First-principles data

formula  space group  observed  functional  shear modulus G [GPa]  Young modulus [GPa]
AuPd5Ac2  P4/mmm  -  r2SCAN meta-GGA  41  110
Ir27Os8Ta5  P-6m2  -  r2SCAN meta-GGA  218  545
V2O5  P41  -  r²SCAN+U  17  41
GaPtGe  F-43m  -  r2SCAN meta-GGA  22  61
CsCl-type MgRh  Pm-3m  -  r²SCAN+rVV10  68  175
Fe8SiO28P7  P1  -  r²SCAN+U  56  145
RbCsSi4O9  P63  -  r2SCAN meta-GGA  73  176
OsInGa2  Pmn21  -  r²SCAN+rVV10  72  181
AlZrHf2C2  P63/mmc  -  r2SCAN meta-GGA  126  299
CoHf4As6O24  R-3  -  r²SCAN+U  38  101
Ta2Ti2Pd3O12  C2/m  -  r²SCAN+U  101  266
CuRb2Sb  Cmcm  -  r2SCAN meta-GGA  7  17
Pt3Ac  Pm-3m  -  r2SCAN meta-GGA  41  113
Re2NiO8  P213  -  r²SCAN+U  24  63
BiNaS2  Fd-3m  -  r2SCAN meta-GGA  29  72
Co4Mo3NbSi4  C2  -  r2SCAN meta-GGA  147  371
Sc2Sb  P4/nmm  -  r2SCAN meta-GGA  47  117
calciotantite (Ta4CaO11)  -  -  r2SCAN meta-GGA  56.9  155
HfPt5Zn  P4/mmm  -  r2SCAN meta-GGA  81  213
ScBr2  P-3m1  -  r²SCAN+D4  12  30
Au3Nb2Ti3C4  P63/mmc  -  GGA-PBEsol  96  251
SeS  R-3  -  r2SCAN meta-GGA  5  12
La3AsTe3  P213  -  GGA-PBEsol  35  88
stibnite-type Bi2S3  -  Young's modulus = 41.5 GPa  r²SCAN+rVV10  19  49